Relaxed structures from a DFT study of interstitial Pd in LiNbO3 (R3c)

They can include metastable forms and reference structures, such as a clean host or a free molecule. Learned potentials proposed many of the starting structures, and made any amorphous part.

A periodic cell (Li16Nb16O48Pd, charge +2, atomic moments summing to 1.9 μB), relaxed in r2SCAN with forces of up to 0.15 eV/Å left:
81
Lattice="-5.1376 -8.8986 0 -10.2753 0 0 -5.1376 -2.9662 -9.2559" pbc="T T T"
Li -10.274 -3.013 -9.228
Li -5.124 -3.046 -8.835
Nb -18.001 -10.443 -8.559
Nb -12.826 -10.441 -8.565
Nb -10.273 -5.985 -8.58
Nb -15.414 -5.987 -8.503
O -14.504 -10.644 -7.707
O -17.317 -8.906 -7.704
O -12.144 -8.888 -7.718
O -14.443 -7.357 -7.666
O -9.296 -7.364 -7.693
O -11.955 -6.172 -7.704
O -6.839 -6.154 -7.71
O -9.592 -4.455 -7.69
O -11.861 -2.913 -7.709
O -9.386 -10.64 -7.635
O -14.744 -4.458 -7.62
O -6.703 -2.889 -7.648
Li -15.421 -8.991 -7.122
Li -10.284 -8.971 -6.98
Li -12.845 -4.492 -6.973
Li -7.701 -4.491 -6.962
Nb -12.81 -7.462 -6.29
Nb -7.769 -7.461 -6.289
Nb -10.276 -3.054 -6.27
Nb -5.144 -3.003 -6.168
O -16.13 -10.382 -5.434
O -13.811 -8.857 -5.433
O -8.699 -8.835 -5.365
O -16.313 -7.597 -5.429
O -11.159 -7.649 -5.37
O -13.53 -5.953 -5.379
O -8.401 -5.934 -5.385
O -11.283 -4.399 -5.383
O -8.621 -3.207 -5.359
O -10.99 -10.368 -5.325
O -6.14 -4.401 -5.349
O -13.748 -3.201 -5.336
Li -12.837 -1.559 -4.652
Li -15.419 -5.967 -4.638
Li -10.269 -5.978 -4.642
Li -7.736 -1.541 -4.644
Nb -15.432 -8.896 -4.182
Nb -10.28 -8.933 -3.951
Nb -12.854 -4.568 -3.965
Nb -7.676 -4.515 -3.956
O -6.733 -9.168 -3.053
O -11.848 -5.887 -3.05
O -9.38 -4.761 -3.104
O -4.259 -4.73 -3.071
O -12.229 -2.973 -3.102
O -4.144 -1.403 -3.05
O -9.265 -1.295 -3.093
O -11.937 -9.107 -3.023
O -14.786 -7.463 -3.05
O -9.576 -7.417 -3.049
O -6.729 -5.875 -3.043
O -7.058 -2.955 -3.044
Li -7.682 -7.48 -2.364
Li -5.135 -3.045 -2.354
Li -12.874 -7.455 -2.345
Pd -10.269 -3.006 -2.219
Li -15.437 -8.916 -1.66
Nb -10.275 -6.067 -1.615
Nb -5.138 -5.974 -1.631
Nb -7.655 -1.504 -1.637
Nb -2.638 -1.509 -1.648
O -8.403 -8.891 -0.751
O -6.086 -7.425 -0.765
O -5.821 -4.439 -0.755
O -3.552 -2.907 -0.753
O -13.646 -8.923 -0.746
O -11.284 -7.391 -0.742
O -13.745 -6.191 -0.749
O -8.598 -6.176 -0.741
O -10.977 -4.485 -0.721
O -8.655 -2.9 -0.708
O -6.018 -1.694 -0.736
O -11.147 -1.587 -0.728
Li -7.682 -4.525 -0.056
Li -12.857 -4.522 -0.034

A periodic cell (Li16Nb16O48Pd, charge +2), relaxed in r2SCAN with forces of up to 0.23 eV/Å left:
81
Lattice="-5.1376 -8.8986 0 -10.2753 0 0 -5.1376 -2.9662 -9.2559" pbc="T T T"
Li -10.287 -2.996 -9.234
Li -5.144 -2.976 -8.804
Nb -17.996 -10.446 -8.574
Nb -12.837 -10.439 -8.563
Nb -10.27 -5.982 -8.585
Nb -15.42 -5.93 -8.513
O -14.514 -10.636 -7.698
O -17.302 -8.9 -7.726
O -12.167 -8.878 -7.716
O -9.302 -7.38 -7.705
O -14.439 -7.318 -7.699
O -11.954 -6.171 -7.707
O -6.827 -6.179 -7.715
O -9.588 -4.459 -7.696
O -11.849 -2.909 -7.723
O -9.368 -10.629 -7.622
O -14.703 -4.438 -7.609
O -6.709 -2.84 -7.597
Li -15.413 -8.965 -7.125
Li -10.306 -8.983 -6.977
Li -12.818 -4.496 -6.957
Li -7.69 -4.496 -6.981
Nb -12.811 -7.463 -6.284
Nb -7.777 -7.488 -6.322
Nb -10.268 -3.045 -6.269
Nb -5.12 -3.012 -6.154
O -16.135 -10.395 -5.419
O -13.822 -8.861 -5.41
O -8.71 -8.844 -5.355
O -11.168 -7.66 -5.376
O -16.32 -7.627 -5.423
O -13.52 -5.946 -5.37
O -8.373 -5.945 -5.447
O -11.275 -4.402 -5.395
O -6.102 -4.428 -5.373
O -8.611 -3.223 -5.366
O -10.99 -10.387 -5.318
O -13.724 -3.182 -5.302
Li -10.248 -5.993 -4.678
Li -7.732 -1.574 -4.669
Li -15.397 -5.98 -4.643
Li -12.834 -1.555 -4.601
Nb -15.449 -8.888 -4.18
Nb -12.827 -4.555 -3.96
Nb -7.658 -4.544 -3.982
Nb -10.256 -8.981 -3.945
O -9.298 -4.951 -3.179
O -11.991 -9.133 -3.061
O -11.84 -5.897 -3.075
O -6.661 -5.902 -3.072
O -4.218 -4.722 -3.053
O -12.138 -2.962 -3.07
O -6.738 -9.167 -3.022
O -14.758 -7.504 -3.039
O -9.598 -7.483 -3.008
O -7.072 -2.975 -3.046
O -9.38 -1.397 -3.043
O -4.139 -1.421 -3.044
Li -7.689 -7.471 -2.359
Li -12.869 -7.441 -2.358
Li -5.119 -3.052 -2.356
Pd -10.304 -3.002 -2.176
Nb -10.256 -6.048 -1.65
Nb -7.644 -1.481 -1.691
Li -15.441 -8.92 -1.632
Nb -5.148 -5.965 -1.633
Nb -2.579 -1.482 -1.575
O -8.452 -8.853 -0.763
O -11.281 -7.356 -0.757
O -13.746 -6.198 -0.759
O -10.997 -4.395 -0.829
O -5.83 -4.44 -0.758
O -8.76 -2.907 -0.825
O -3.558 -2.896 -0.754
O -13.642 -8.933 -0.744
O -6.089 -7.411 -0.749
O -8.61 -6.146 -0.734
O -6.053 -1.707 -0.729
O -1 -1.413 -0.478
Li -12.86 -4.521 -0.07
Li -7.729 -4.494 -0.036

A periodic cell (Li16Nb16O48Pd, charge +1, atomic moments summing to 1 μB), relaxed in r2SCAN with forces of up to 0.22 eV/Å left:
81
Lattice="-5.1376 -8.8986 0 -10.2753 0 0 -5.1376 -2.9662 -9.2559" pbc="T T T"
Li -20.524 -11.825 -9.254
Li -10.25 -2.991 -9.249
Nb -12.814 -10.391 -8.554
Nb -17.941 -10.35 -8.564
Li -10.246 -8.873 -8.567
Nb -15.35 -5.897 -8.54
Nb -10.285 -5.934 -8.531
O -14.494 -10.556 -7.678
O -9.394 -10.453 -7.679
O -12.045 -8.856 -7.664
O -11.975 -6.109 -7.678
O -6.815 -6.086 -7.713
O -14.678 -4.359 -7.661
O -9.569 -4.41 -7.651
O -11.838 -2.828 -7.67
O -6.675 -2.839 -7.673
O -17.26 -8.864 -7.633
O -9.412 -7.378 -7.591
O -14.398 -7.271 -7.643
Li -15.381 -8.885 -6.966
Li -12.811 -4.436 -6.966
Li -7.683 -4.437 -6.935
Li -10.26 -8.882 -6.509
Nb -7.701 -7.418 -6.27
Nb -10.261 -2.955 -6.259
Nb -12.813 -7.408 -6.243
Nb -5.095 -2.945 -6.246
O -16.091 -10.327 -5.363
O -13.822 -8.79 -5.394
O -16.308 -7.59 -5.37
O -13.491 -5.877 -5.355
O -8.354 -5.856 -5.404
O -11.244 -4.33 -5.372
O -6.098 -4.3 -5.377
O -13.702 -3.125 -5.369
O -8.581 -3.128 -5.362
O -10.925 -10.312 -5.318
O -8.683 -8.754 -5.329
O -11.165 -7.599 -5.3
Li -15.398 -5.925 -4.756
Li -10.218 -5.933 -4.668
Li -12.822 -10.37 -4.617
Li -7.708 -10.356 -4.644
Nb -15.385 -8.919 -3.976
Nb -12.779 -4.453 -3.958
Nb -7.695 -4.41 -3.964
Nb -10.256 -8.921 -3.868
O -14.683 -7.362 -3.107
O -6.706 -5.826 -3.104
O -9.352 -4.657 -3.083
O -4.221 -4.586 -3.095
O -9.27 -1.361 -3.075
O -4.089 -1.362 -3.072
O -11.933 -9.069 -3.003
O -6.784 -9.09 -3.041
O -9.501 -7.376 -3.039
O -11.82 -5.808 -3.034
O -12.102 -2.927 -3.031
O -7.014 -2.909 -3.028
Li -5.131 -2.936 -2.358
Li -12.832 -7.419 -2.303
Li -7.644 -7.428 -2.318
Li -10.175 -2.995 -2.327
Nb -5.136 -5.933 -1.809
Nb -10.174 -6.027 -1.657
Nb -2.482 -1.452 -1.632
Nb -7.723 -1.449 -1.588
O -3.872 -2.637 -0.844
O -13.549 -8.81 -0.726
O -8.324 -8.832 -0.717
O -11.257 -7.297 -0.736
O -6.065 -7.234 -0.715
O -13.793 -6.134 -0.738
O -8.52 -6.135 -0.734
O -10.686 -4.463 -0.7
O -5.766 -4.469 -0.692
O -8.691 -2.843 -0.732
O -11.089 -1.591 -0.717
Pd -12.678 -4.005 -0.561
O -6.131 -1.621 -0.627
Li -7.69 -4.434 -0.051

A periodic cell (Li16Nb16O48Pd), relaxed in r2SCAN with forces of up to 0.25 eV/Å left:
81
Lattice="-5.1376 -8.8986 0 -10.2753 0 0 -5.1376 -2.9662 -9.2559" pbc="T T T"
Li -15.458 -11.829 -9.213
Li -12.93 -7.389 -9.237
Li -7.697 -7.336 -9.242
Li -15.435 -3.018 -9.249
Nb -18.016 -10.301 -8.794
Nb -12.846 -10.367 -8.574
Nb -10.359 -5.887 -8.583
Nb -15.432 -5.935 -8.517
Pd -10.227 -8.997 -8.029
O -9.266 -10.831 -7.68
O -17.387 -8.872 -7.653
O -12.358 -8.746 -7.697
O -9.224 -7.121 -7.671
O -12.004 -6.099 -7.659
O -9.66 -4.354 -7.68
O -6.72 -2.841 -7.656
O -11.87 -2.723 -7.666
O -14.507 -10.543 -7.649
O -14.483 -7.3 -7.637
O -6.834 -6.119 -7.646
O -14.742 -4.45 -7.607
Li -12.852 -4.394 -6.968
Li -7.751 -4.45 -6.955
Li -15.439 -8.896 -6.943
Li -17.993 -10.429 -6.271
Nb -10.308 -2.95 -6.278
Nb -12.88 -7.388 -6.2
Nb -7.75 -7.407 -6.208
Nb -5.207 -2.964 -6.208
O -16.217 -10.31 -5.376
O -6.163 -4.357 -5.352
O -11.321 -4.295 -5.384
O -8.635 -3.144 -5.362
O -11.017 -10.365 -5.292
O -8.625 -8.874 -5.319
O -13.879 -8.772 -5.34
O -16.341 -7.576 -5.349
O -11.218 -7.556 -5.306
O -8.442 -5.884 -5.324
O -13.58 -5.841 -5.347
O -13.742 -3.031 -5.335
Li -12.902 -10.371 -4.614
Li -10.332 -5.902 -4.632
Li -5.169 -5.925 -4.584
Li -2.62 -1.466 -4.19
Nb -10.303 -8.883 -3.957
Nb -15.456 -8.884 -3.926
Nb -12.881 -4.42 -3.927
Nb -7.733 -4.428 -3.928
O -11.972 -9.07 -3.057
O -9.602 -7.351 -3.07
O -14.794 -7.35 -3.053
O -11.85 -5.775 -3.086
O -4.285 -4.616 -3.07
O -9.329 -1.368 -3.065
O -6.843 -9.095 -3.005
O -6.737 -5.777 -3.031
O -9.412 -4.601 -3.041
O -12.207 -2.894 -2.996
O -7.058 -2.885 -3.049
O -4.181 -1.328 -2.994
Li -12.882 -7.376 -2.471
Li -7.719 -7.403 -2.334
Li -5.16 -2.958 -2.342
Li -10.324 -2.945 -2.285
Nb -10.278 -5.904 -1.645
Nb -5.182 -5.91 -1.568
Nb -7.744 -1.478 -1.64
Nb -2.616 -1.459 -1.534
O -13.617 -6.038 -0.964
O -13.604 -8.815 -0.813
O -6.197 -7.375 -0.846
O -11.253 -7.317 -0.784
O -8.616 -6.105 -0.754
O -5.906 -4.306 -0.816
O -8.458 -8.832 -0.678
O -10.978 -4.403 -0.724
O -8.739 -2.823 -0.731
O -3.614 -2.843 -0.726
O -11.211 -1.657 -0.679
O -6.092 -1.603 -0.712

A periodic cell (Li16Nb16O48Pd, charge +4), relaxed in r2SCAN with forces of up to 0.23 eV/Å left:
81
Lattice="-5.1376 -8.8986 0 -10.2753 0 0 -5.1376 -2.9662 -9.2559" pbc="T T T"
Li -10.268 -3.013 -9.173
Li -5.087 -3.02 -8.834
Nb -10.303 -6 -8.565
Nb -12.8 -10.453 -8.543
Nb -17.997 -10.42 -8.537
Nb -15.408 -5.982 -8.439
O -14.485 -10.664 -7.711
O -17.314 -8.871 -7.706
O -12.145 -8.9 -7.687
O -14.453 -7.388 -7.669
O -9.302 -7.363 -7.673
O -11.99 -6.19 -7.713
O -6.846 -6.13 -7.699
O -9.609 -4.469 -7.693
O -11.852 -2.895 -7.716
O -9.374 -10.635 -7.606
O -14.712 -4.457 -7.611
O -6.668 -2.909 -7.649
Li -15.429 -9.036 -7.126
Li -10.286 -8.974 -7.025
Li -12.805 -4.492 -6.969
Li -7.72 -4.457 -6.966
Nb -12.833 -7.489 -6.28
Nb -7.794 -7.433 -6.295
Nb -10.27 -3.061 -6.274
Nb -5.118 -2.996 -6.153
O -16.117 -10.373 -5.455
O -13.808 -8.868 -5.378
O -8.704 -8.826 -5.35
O -11.162 -7.651 -5.362
O -16.324 -7.593 -5.416
O -13.521 -5.963 -5.358
O -11.296 -4.397 -5.399
O -8.612 -3.225 -5.376
O -10.986 -10.364 -5.313
O -8.413 -5.935 -5.338
O -6.133 -4.387 -5.326
O -13.738 -3.187 -5.284
Li -10.296 -5.94 -4.675
Li -12.807 -1.552 -4.689
Li -7.753 -1.581 -4.681
Li -15.412 -5.964 -4.619
Nb -15.494 -8.88 -4.201
Nb -10.276 -8.916 -4.019
Nb -12.84 -4.592 -3.969
Nb -7.651 -4.488 -3.959
O -6.765 -9.18 -3.074
O -9.564 -7.388 -3.068
O -11.821 -5.888 -3.067
O -4.227 -4.743 -3.056
O -7.055 -2.938 -3.053
O -4.153 -1.42 -3.071
O -11.963 -9.093 -3.043
O -14.795 -7.508 -3.033
O -6.737 -5.857 -3.034
O -9.422 -4.583 -3.036
O -12.059 -3.003 -3.043
O -9.378 -1.431 -3.025
Li -7.644 -7.481 -2.363
Li -12.903 -7.404 -2.355
Li -5.161 -3.099 -2.352
Pd -10.265 -3.001 -2.101
Li -15.445 -8.919 -1.669
Nb -2.734 -1.518 -1.694
Nb -7.613 -1.413 -1.687
Nb -10.225 -6.124 -1.65
Nb -5.139 -5.985 -1.613
O -6.078 -7.445 -0.756
O -5.826 -4.45 -0.75
O -10.941 -4.391 -0.829
O -8.755 -2.905 -0.82
O -3.584 -2.914 -0.763
O -11.11 -1.692 -0.835
O -13.638 -8.915 -0.737
O -8.372 -8.918 -0.733
O -11.266 -7.352 -0.726
O -13.739 -6.194 -0.75
O -8.583 -6.195 -0.741
O -6.055 -1.704 -0.717
Li -12.86 -4.51 -0.084
Li -7.705 -4.526 -0.084

A periodic cell (Li16Nb16O48Pd), relaxed in r2SCAN with forces of up to 0.17 eV/Å left:
81
Lattice="-5.1376 -8.8986 0 -10.2753 0 0 -5.1376 -2.9662 -9.2559" pbc="T T T"
Li -7.758 -7.465 -9.212
Li -5.143 -3.011 -8.828
Nb -17.932 -10.438 -8.597
Nb -12.857 -10.423 -8.578
Nb -15.433 -5.968 -8.568
Nb -10.278 -5.959 -8.579
O -14.512 -10.641 -7.658
O -17.316 -8.912 -7.664
O -12.155 -8.877 -7.722
O -9.294 -7.35 -7.685
O -14.423 -7.316 -7.667
O -11.955 -6.17 -7.698
O -6.83 -6.137 -7.671
O -9.584 -4.45 -7.678
O -11.839 -2.908 -7.693
O -9.359 -10.637 -7.638
O -14.735 -4.446 -7.637
O -6.71 -2.855 -7.641
Li -15.4 -8.941 -7.12
Li -10.286 -8.962 -6.952
Li -12.848 -4.501 -6.954
Li -7.684 -4.482 -6.993
Nb -7.747 -7.471 -6.275
Nb -12.823 -7.443 -6.283
Nb -10.273 -3.05 -6.232
Nb -5.082 -2.976 -6.206
O -11.286 -4.504 -5.498
O -16.161 -10.395 -5.406
O -13.827 -8.861 -5.433
O -11.164 -7.66 -5.392
O -16.302 -7.611 -5.407
O -8.38 -5.923 -5.405
O -6.073 -4.417 -5.37
O -13.708 -3.227 -5.354
O -8.565 -3.207 -5.399
O -10.969 -10.385 -5.331
O -8.702 -8.82 -5.342
O -13.511 -5.948 -5.348
Li -10.213 -6.054 -4.68
Li -15.35 -5.969 -4.625
Li -7.694 -1.513 -4.633
Li -2.615 -1.524 -4.625
Nb -15.411 -8.917 -4.134
Nb -7.572 -4.503 -4.016
Nb -10.306 -8.928 -3.891
Nb -12.732 -4.541 -3.942
O -11.888 -6.022 -3.058
O -6.649 -5.876 -3.075
O -9.199 -4.953 -3.09
O -12.45 -2.793 -3.113
O -9.299 -1.328 -3.058
O -11.996 -9.139 -3.042
O -6.731 -9.121 -3.009
O -14.751 -7.486 -3.026
O -9.601 -7.45 -3.012
O -4.175 -4.738 -3.029
Pd -10.495 -3.361 -3.019
O -7.034 -2.959 -3.047
O -4.216 -1.363 -2.968
Li -12.855 -7.521 -2.326
Li -7.73 -7.432 -2.328
Li -5.084 -3.03 -2.333
Nb -10.327 -5.881 -1.651
Li -15.437 -8.946 -1.629
Nb -5.116 -5.95 -1.637
Nb -7.737 -1.57 -1.621
Nb -2.574 -1.494 -1.592
O -6.086 -7.4 -0.756
O -5.825 -4.434 -0.753
O -13.643 -8.923 -0.742
O -8.427 -8.854 -0.741
O -11.306 -7.342 -0.741
O -13.756 -6.169 -0.705
O -8.657 -6.157 -0.712
O -8.697 -2.915 -0.709
O -3.549 -2.884 -0.714
O -6.061 -1.705 -0.722
O -11.047 -4.5 -0.559
O -11.17 -1.548 -0.643
Li -10.288 -8.907 -0.065
Li -7.725 -4.517 -0.01

A periodic cell (Li16Nb16O48Pd, charge +1, atomic moments summing to 1 μB), relaxed in r2SCAN with forces of up to 0.15 eV/Å left:
81
Lattice="-5.1376 -8.8986 0 -10.2753 0 0 -5.1376 -2.9662 -9.2559" pbc="T T T"
Li -12.8 -7.536 -9.218
Li -5.142 -3.043 -8.839
Nb -18.007 -10.46 -8.575
Nb -12.841 -10.45 -8.584
Nb -10.28 -5.951 -8.611
Nb -15.389 -5.997 -8.529
O -14.518 -10.648 -7.719
O -17.324 -8.917 -7.717
O -12.154 -8.896 -7.724
O -9.288 -7.352 -7.71
O -11.911 -6.189 -7.657
O -6.821 -6.166 -7.715
O -9.58 -4.447 -7.691
O -11.872 -2.924 -7.715
O -9.395 -10.635 -7.648
O -14.452 -7.378 -7.644
O -14.778 -4.448 -7.609
O -6.721 -2.888 -7.646
Li -15.431 -8.988 -7.122
Li -10.28 -8.966 -6.962
Li -12.874 -4.503 -6.99
Li -7.69 -4.515 -6.97
Nb -12.811 -7.463 -6.286
Nb -7.79 -7.465 -6.313
Nb -10.278 -3.056 -6.275
Nb -5.159 -3.002 -6.177
O -16.138 -10.389 -5.438
O -13.807 -8.876 -5.438
O -8.696 -8.831 -5.379
O -16.316 -7.607 -5.44
O -11.166 -7.648 -5.361
O -13.555 -5.96 -5.39
O -8.397 -5.925 -5.4
O -11.286 -4.401 -5.382
O -13.757 -3.209 -5.37
O -8.629 -3.195 -5.354
O -10.985 -10.357 -5.327
O -6.151 -4.396 -5.347
Li -15.432 -5.971 -4.651
Li -10.266 -5.984 -4.641
Li -12.866 -1.564 -4.643
Li -7.714 -1.531 -4.611
Nb -15.43 -8.886 -4.204
Nb -12.87 -4.561 -3.975
Nb -7.688 -4.526 -3.956
Nb -10.3 -8.935 -3.918
O -6.717 -9.173 -3.054
O -14.785 -7.465 -3.058
O -9.577 -7.393 -3.053
O -9.381 -4.761 -3.12
O -4.293 -4.742 -3.084
O -12.366 -2.966 -3.129
O -9.213 -1.26 -3.114
O -11.92 -9.104 -3.002
O -11.862 -5.877 -3.041
O -6.746 -5.889 -3.042
O -7.048 -2.962 -3.041
O -4.148 -1.374 -3.024
Li -7.705 -7.498 -2.359
Li -5.129 -3.013 -2.36
Li -12.868 -7.487 -2.339
Pd -10.211 -2.932 -2.281
Li -15.419 -8.886 -1.672
Nb -2.578 -1.536 -1.652
Nb -10.283 -6.037 -1.627
Nb -5.137 -5.961 -1.64
Nb -7.745 -1.603 -1.612
O -13.645 -8.927 -0.757
O -8.385 -8.895 -0.769
O -6.081 -7.421 -0.764
O -13.749 -6.189 -0.755
O -6.013 -1.713 -0.758
O -11.285 -7.371 -0.744
O -8.604 -6.17 -0.74
O -10.955 -4.447 -0.744
O -5.821 -4.449 -0.745
O -3.525 -2.908 -0.744
O -11.112 -1.561 -0.714
O -8.476 -2.885 -0.421
Li -12.839 -4.522 -0.022
Li -5.138 -0.054 -0.044

A periodic cell (Li16Nb16O48Pd, charge +3, atomic moments summing to 1 μB), relaxed in r2SCAN with forces of up to 0.19 eV/Å left:
81
Lattice="-5.1376 -8.8986 0 -10.2753 0 0 -5.1376 -2.9662 -9.2559" pbc="T T T"
Li -10.282 -3.006 -9.2
Li -5.121 -3.026 -8.829
Nb -18.003 -10.434 -8.55
Nb -10.287 -5.992 -8.572
Nb -12.816 -10.443 -8.549
Nb -15.416 -5.966 -8.476
O -14.498 -10.65 -7.702
O -17.309 -8.887 -7.716
O -12.152 -8.89 -7.699
O -14.447 -7.36 -7.683
O -9.303 -7.37 -7.689
O -11.973 -6.178 -7.711
O -6.841 -6.156 -7.712
O -9.6 -4.465 -7.69
O -11.855 -2.902 -7.714
O -9.379 -10.638 -7.621
O -14.715 -4.453 -7.613
O -6.692 -2.888 -7.636
Li -15.42 -9.002 -7.125
Li -10.292 -8.979 -6.994
Li -12.82 -4.49 -6.961
Li -7.706 -4.483 -6.963
Nb -12.817 -7.472 -6.279
Nb -7.79 -7.461 -6.305
Nb -10.27 -3.054 -6.269
Nb -5.127 -3.009 -6.157
O -16.125 -10.382 -5.436
O -13.813 -8.861 -5.395
O -8.705 -8.837 -5.358
O -11.163 -7.655 -5.367
O -16.321 -7.605 -5.423
O -13.522 -5.954 -5.366
O -8.392 -5.942 -5.384
O -11.285 -4.398 -5.391
O -6.126 -4.406 -5.351
O -8.613 -3.221 -5.366
O -10.987 -10.372 -5.317
O -13.738 -3.191 -5.3
Li -10.268 -5.964 -4.662
Li -7.747 -1.571 -4.664
Li -15.408 -5.967 -4.63
Li -12.82 -1.56 -4.644
Nb -15.473 -8.879 -4.194
Nb -10.27 -8.953 -3.98
Nb -12.835 -4.575 -3.962
Nb -7.664 -4.513 -3.957
O -6.749 -9.171 -3.051
O -11.837 -5.894 -3.066
O -6.707 -5.876 -3.05
O -9.369 -4.755 -3.106
O -4.229 -4.731 -3.057
O -12.108 -2.981 -3.067
O -4.137 -1.413 -3.056
O -11.969 -9.109 -3.048
O -14.78 -7.499 -3.038
O -9.576 -7.425 -3.049
O -7.057 -2.951 -3.05
O -9.363 -1.402 -3.044
Li -7.665 -7.475 -2.362
Li -12.886 -7.431 -2.351
Li -5.136 -3.067 -2.354
Pd -10.271 -2.995 -2.156
Li -15.446 -8.918 -1.656
Nb -10.238 -6.103 -1.653
Nb -7.628 -1.452 -1.677
Nb -5.143 -5.975 -1.621
Nb -2.659 -1.494 -1.629
O -6.087 -7.426 -0.756
O -13.744 -6.194 -0.751
O -10.953 -4.392 -0.844
O -5.828 -4.443 -0.754
O -8.741 -2.901 -0.814
O -3.57 -2.903 -0.759
O -13.64 -8.922 -0.744
O -8.419 -8.882 -0.744
O -11.278 -7.36 -0.739
O -8.595 -6.175 -0.737
O -6.044 -1.698 -0.723
O -11.177 -1.568 -0.687
Li -12.849 -4.513 -0.076
Li -7.71 -4.512 -0.066

A periodic cell (Li16Nb16O48Pd, charge +5, atomic moments summing to 0.9 μB), relaxed in r2SCAN with forces of up to 0.26 eV/Å left:
81
Lattice="-5.1376 -8.8986 0 -10.2753 0 0 -5.1376 -2.9662 -9.2559" pbc="T T T"
Li -17.935 -7.422 -9.144
Li -10.268 -2.907 -8.833
Nb -15.335 -5.922 -8.553
Nb -17.934 -10.385 -8.523
Nb -10.213 -5.866 -8.527
Nb -12.787 -10.374 -8.404
O -9.341 -10.584 -7.687
O -17.255 -8.825 -7.699
O -14.335 -7.294 -7.68
O -9.212 -7.225 -7.681
O -11.913 -6.076 -7.675
O -6.733 -6.108 -7.685
O -14.646 -4.386 -7.654
O -6.681 -2.884 -7.656
O -14.47 -10.531 -7.585
O -12.051 -8.838 -7.64
O -9.558 -4.333 -7.63
O -11.783 -2.806 -7.585
Li -10.127 -8.872 -7.161
Li -15.394 -8.844 -7.019
Li -7.688 -4.481 -6.959
Li -12.758 -4.411 -7.019
Nb -7.621 -7.372 -6.253
Nb -12.755 -7.324 -6.31
Nb -5.061 -3.063 -6.275
Nb -10.258 -2.933 -6.139
O -10.934 -10.353 -5.38
O -13.716 -8.762 -5.365
O -8.638 -8.779 -5.432
O -16.22 -7.606 -5.377
O -8.305 -5.85 -5.374
O -11.1 -7.517 -5.341
O -13.483 -5.866 -5.336
O -11.225 -4.343 -5.302
O -6.063 -4.335 -5.316
O -13.694 -3.154 -5.32
O -8.56 -3.129 -5.292
O -16.076 -10.314 -5.239
Li -17.969 -10.362 -4.722
Li -15.387 -5.951 -4.666
Li -10.15 -5.897 -4.691
Li -7.646 -1.516 -4.594
Nb -10.263 -8.968 -4.205
Nb -15.159 -8.835 -4.059
Nb -12.797 -4.461 -3.99
Nb -7.69 -4.399 -3.938
O -4.025 -1.247 -3.054
O -11.769 -9.076 -3.013
O -6.775 -8.901 -2.994
O -9.439 -7.415 -2.992
O -14.696 -7.337 -3.024
O -6.72 -5.882 -3.018
O -11.826 -5.834 -3.015
O -9.337 -4.671 -3.041
O -4.215 -4.613 -3.047
O -12.092 -2.901 -3.047
O -6.975 -2.915 -3.016
O -9.183 -1.301 -3.04
Li -10.135 -2.931 -2.357
Li -12.807 -7.49 -2.317
Li -5.113 -2.906 -2.346
Pd -7.667 -7.422 -2.083
Li -10.222 -8.944 -1.672
Nb -10.371 -5.887 -1.659
Nb -2.475 -1.652 -1.665
Nb -4.991 -5.787 -1.635
Nb -7.653 -1.475 -1.585
O -8.366 -8.795 -0.802
O -6.147 -7.273 -0.798
O -8.504 -6.154 -0.798
O -13.444 -8.815 -0.735
O -11.134 -7.362 -0.726
O -13.685 -6.097 -0.704
O -10.915 -4.397 -0.701
O -5.756 -4.339 -0.724
O -8.654 -2.838 -0.738
O -3.511 -2.841 -0.711
O -11.109 -1.636 -0.737
O -5.918 -1.562 -0.733
Li -15.34 -8.875 -0.089
Li -7.636 -4.43 -0.11

A periodic cell (Li16Nb16O48Pd, charge +5, atomic moments summing to 0.9 μB), relaxed in r2SCAN with forces of up to 0.40 eV/Å left:
81
Lattice="-5.1376 -8.8986 0 -10.2753 0 0 -5.1376 -2.9662 -9.2559" pbc="T T T"
Li -5.145 -2.993 -9.205
Nb -10.245 -5.962 -9.141
Nb -18.046 -10.482 -8.563
Nb -12.758 -10.402 -8.56
Nb -15.46 -5.879 -8.551
O -14.521 -10.652 -7.679
O -17.344 -8.839 -7.689
O -14.38 -7.277 -7.672
O -14.738 -4.388 -7.659
O -6.707 -2.878 -7.653
O -9.411 -10.59 -7.65
O -12.171 -8.87 -7.621
O -9.404 -7.244 -7.627
O -11.831 -6.094 -7.607
O -6.827 -6.116 -7.63
O -9.637 -4.554 -7.625
O -11.884 -2.868 -7.615
Li -15.407 -8.921 -7.144
Li -7.673 -4.436 -6.973
Li -10.289 -8.961 -6.945
Li -12.908 -4.441 -6.947
Pd -10.295 -5.957 -6.424
Nb -7.598 -7.563 -6.317
Nb -13.002 -7.466 -6.271
Nb -10.251 -2.837 -6.298
Nb -5.156 -2.996 -6.213
O -11.136 -7.467 -5.384
O -8.605 -5.945 -5.385
O -11.161 -4.474 -5.384
O -16.139 -10.327 -5.332
O -10.932 -10.32 -5.341
O -13.846 -8.851 -5.339
O -8.697 -8.748 -5.344
O -16.277 -7.596 -5.341
O -13.517 -5.913 -5.336
O -6.198 -4.348 -5.348
O -13.746 -3.214 -5.341
O -8.649 -3.216 -5.344
Li -5.179 -5.895 -4.658
Li -12.893 -1.552 -4.663
Li -7.651 -1.524 -4.657
Li -10.31 -5.94 -4.078
Nb -15.413 -8.915 -3.932
Nb -10.27 -8.908 -3.902
Nb -12.861 -4.489 -3.898
Nb -7.727 -4.447 -3.877
O -11.971 -9.09 -3.088
O -6.727 -5.851 -3.089
O -12.16 -2.917 -3.102
O -6.82 -9.058 -3.032
O -14.706 -7.397 -3.022
O -9.631 -7.368 -2.979
O -11.855 -5.798 -2.957
O -9.371 -4.674 -2.96
O -4.257 -4.675 -3.037
O -7.052 -2.91 -3.043
O -9.321 -1.397 -3.02
O -4.134 -1.354 -3.034
Li -5.141 -2.976 -2.873
Li -12.774 -7.435 -2.337
Li -7.759 -7.375 -2.341
Li -10.322 -3.049 -2.329
Nb -5.118 -6.05 -1.677
Nb -7.815 -1.485 -1.669
Nb -2.496 -1.414 -1.687
Nb -10.289 -5.953 -1.49
O -5.937 -4.442 -0.789
O -3.479 -2.95 -0.808
O -6.017 -1.593 -0.777
O -8.391 -8.929 -0.682
O -13.551 -8.841 -0.727
O -11.312 -7.306 -0.666
O -6.152 -7.342 -0.73
O -8.607 -6.172 -0.66
O -13.808 -6.109 -0.675
O -10.934 -4.384 -0.664
O -8.66 -2.83 -0.683
O -11.151 -1.689 -0.729
Li -10.274 -8.834 -0.066
Li -12.772 -4.53 -0.064
Li -7.806 -4.505 -0.054
